Simulation summary

According to WC, InScO<sub>3</sub> (indium scandium oxide) in P3m1 (in the unit cell of LuScO<sub>3</sub>) has a harmonic mean of the directional hole effective masses of 1.192 m_e.

According to PET-OMAD-S (machine-learned potential), LiInO<sub>2</sub> (lithium indium oxide) in R-3m (ε_[0001] = -1.5%, uniaxial) has an atomic volume of 10.7 Å³ per atom.

According to PBE, Sn3Ge13 in P3m1 (remark: without LO-TO splitting) has a highest-frequency Γ mode without LO–TO splitting of 262 cm^-1.

At the LDA level, Ge4SSe3 in Pm shows a harmonic mean of the directional hole effective masses of 0.569 m_e.

At the r²SCAN level, Na2NiO2 in Immm (+1% uniaxial strain along [100]) shows an atomic volume of 12.2 Å³ per atom. In experiments on unstrained Na2NiO2 (Cmc21), the volume is 11.84 Å³/atom (diffraction).

According to PBEsol, In<sub>6</sub>O<sub>12</sub>Te in R-3 has an atomic volume of 12.4 Å³ per atom.

According to LDA, AgAl7 in Pmmm has a DOS near E<sub>F</sub> (about ±0.2 eV) of 0.407 states/eV per atom.

At the MACE-MPA-0 (machine-learned potential) level, Mg<sub>3</sub>Cd<sub>5</sub> intermetallic in P3m1 (+3% uniaxial deformation along [1-100], cell otherwise fixed) shows a strain energy of 2.550 meV/atom and an axial stress under uniaxial loading (tensile positive) of 1.179 GPa.

At the MACE-MPA-0 (machine-learned potential) level, CuZnCr<sub>4</sub>O<sub>8</sub> (copper zinc chromium oxide) in I-4m2 (+3.6% (100) biaxial strain) (remark: doubtful) shows a strain energy of 20.95 meV/atom and an average of the two in-plane principal stresses (tension taken as positive) of 8.793 GPa.

According to WC, AlIn<sub>2</sub>P<sub>2</sub>Sb in Imm2 (-2% (001) biaxial strain) has a calculated electronic band gap of 0.29 eV.

According to LDA, Pb<sub>2</sub>TiHfO<sub>6</sub> (lead titanium hafnium oxide) in Pmm2 (-2% (001) biaxial strain) has a strain energy of 8.096 meV/atom and an average of the two in-plane principal stresses (tension taken as positive) of -4.522 GPa.

At the PBE level, NTeZr<sub>2</sub> in Pmm2 (-3% (100) biaxial strain) shows a maximum first-shell bond length around zirconium of 2.456 angstrom and a lattice strain Δd/d<sub>0</sub> of the (100) planes of 1.148 %.

At the PBE level, CoPdSi<sub>2</sub> (cobalt palladium silicide) in P2<sub>1</sub> (in the unit cell of CoNiSi<sub>2</sub>) shows a DOS near E<sub>F</sub> (about ±0.2 eV) of 0.371 states/eV per atom.

According to MACE-MPA-0 (machine-learned potential), CoPd3Si4 in Pm has a lowest optical phonon frequency at Γ (imaginary shown as negative) of 83.80 cm^-1.

According to PBE, AlTiCN in R3m (on the lattice of InTiCN) has a calculated electronic band gap of 0.91 eV.

According to PBE+D3(BJ), zinc-blende cadmium selenide in F-43m (-0.75% (111) biaxial strain) has a strain energy of 0.822 meV/atom and an average of the two in-plane principal stresses (tension taken as positive) of -0.591 GPa.

At the r²SCAN level, Mo<sub>3</sub>Sb<sub>7</sub> (molybdenum antimonide) in Im-3m (ε_[111] = +0.5%, uniaxial) shows a unit cell dimension a of 9.628 angstrom, a density of 8.486 g/cm³, a mean distance to the closest neighbouring atom of 2.810 angstrom, a minimum first-shell distance around Sb of 2.795 angstrom, a maximum first-shell bond length around antimony of 3.101 angstrom and a strain averaged over the two transverse directions of -0.127 %. As measured, unstrained Mo3Sb7 (cubic Ir3Ge7-type, Im-3m) has a = 9.551 Å (powder X-ray diffraction).

At the GFN1-xTB (tight binding) level, zinc-blende InP in F-43m shows a bulk modulus K of 68 GPa. When InP (F-43m) is measured, the bulk modulus is 72.9 GPa.

At the LDA level, MgSiAs2 in Pna21 shows an atomic volume of 23.0 Å³ per atom.

According to PBEsol, Ge<sub>3</sub>O<sub>9</sub>Sn<sub>2</sub>Zr in Cmmm has an atomic volume of 13.5 Å³ per atom.

According to r²SCAN, corundum-type Mg<sub>4</sub>O<sub>9</sub>Ta<sub>2</sub> in P-3c1 (-1.2% (11-20) biaxial strain) (remark: doubtful) has a harmonic mean of the directional hole effective masses of 1.295 m_e.

According to PBEsol, MgZnO<sub>2</sub> (magnesium zinc oxide) in P3m1 (ε_[0001] = -0.75%, uniaxial) has a strain averaged over the two transverse directions of 0.239 %.

At the PET-OMat-S (machine-learned potential) level, La<sub>2</sub>Cu<sub>2</sub>ZnSn intermetallic in Pc shows a bulk modulus K of 51 GPa.

At the revPBE level, CGe<sub>3</sub> in P-4m2 shows a bulk modulus K of 81 GPa.